DFT results

We ran r²SCAN+D3(BJ) on orthorhombic HfSrSi2O7 (space group Cmcm) and found that its calculated band gap is 5.4 eV.
We ran HISS on cubic rubidium sodium calcium fluoride Rb2NaCaF6 (space group Fm-3m) (at 3 GPa) (remark: doubtful: a missing or small moment may come from starting with too little spin, or none) and found that its calculated band gap is 0.0 eV.
When tetragonal hafnium titanium oxide HfTiO4 (space group P-42_1m) is calculated with DFT (PBEsol), the calculated band gap is 2.4 eV. In the lab, HfTiO4 (orthorhombic, Pbcn) shows an optical gap of 3.42 eV (film, annealed, indirect allowed transition, XPS Hf:Ti 0.38:0.62, optical absorption).
We ran r²SCAN0 on SbS (space group P-3m1) (+0.75% shear strain between [11-20] and [0001]) and found that its calculated band gap is 0.0 eV.
We ran TPSSh on Li2B2STe2Se (space group C2) and found that its calculated band gap is 2.2 eV.
When rhombohedral CsIF6 (space group R-3m) is calculated with DFT (PBEsol), the calculated band gap is 4.1 eV.
We ran AM05 on orthorhombic intermetallic MnRhPtAu (space group Pmmm) and found that its calculated band gap is 0.0 eV.
We ran PBEsol+D3 on cubic gallium aluminum nitride GaAl3N4 (space group P-43m) (under biaxial strain of -1.5% in the (111) plane) and found that its calculated band gap is 3.3 eV. Measurements on Al0.75Ga0.25N (alloy, wurtzite, P63mc) find a band gap of 5.25 eV (film, 300 K, deep-UV photoluminescence).